First-principles data

rhombohedral bismuth ruthenium oxide (BiRuO3) [No. 161] | DFT-PBEsol | volume: 11.8 Å³/atom
orthorhombic niobium tungsten carbide (NbWC2) [No. 25] | DFT-r2SCAN | volume: 11.0 Å³/atom
GdLaPd4 [F-43m], -1% biaxial strain in the (001) plane | DFT-PBEsol | volume: 18.7 Å³/atom
monoclinic gallium aluminum nitride (GaAlN2) [No. 8] | DFT-r2SCAN | volume: 10.9 Å³/atom
greenockite (cadmium(II) sulfide) | DFT-PBEsol | volume: 24.6 Å³/atom; vs measured: volume = 25.12 Å³/atom (diffraction)
SiO2 [P6222], +1% uniaxial strain along [0001] | DFT-PBEsol | volume: 14.0 Å³/atom; vs measured: unstrained SiO2 (P6222): volume = 13.23 Å³/atom (diffraction)
cubic LiPdGa2 intermetallic [No. 225] | DFT-r2SCAN | volume: 14.3 Å³/atom; vs measured: volume = 13.87 Å³/atom (diffraction)
tetragonal thorium ruthenium silicide (ThRu2Si2) [No. 139] | MS2 | volume: 16.9 Å³/atom
HfNiGe2 [Pmn21] | SevenNet-0 (machine-learned potential) | volume: 16.3 Å³/atom
elpasolite dicesium sodium yttrium hexachloride, P = 0.5 GPa | DFT (LDA) | volume: 27.8 Å³/atom; vs measured: Cs2NaYCl6 (Fm-3m) at ambient pressure: volume = 30.97 Å³/atom (diffraction)
orthorhombic germanium(IV) sulfide [No. 72], -2.4% equibiaxial strain in (001) | PET-OMat-S+D3(BJ) (machine-learned potential) (remark: doubtful: it relaxed to a cell whose proportions differ from the given one's by over 8%) | volume: 24.5 Å³/atom; vs measured: unstrained GeS2 (I-42d): volume = 22.88 Å³/atom (diffraction)
GeSi2N4 [Pm] | DFT-PBE | volume: 11.3 Å³/atom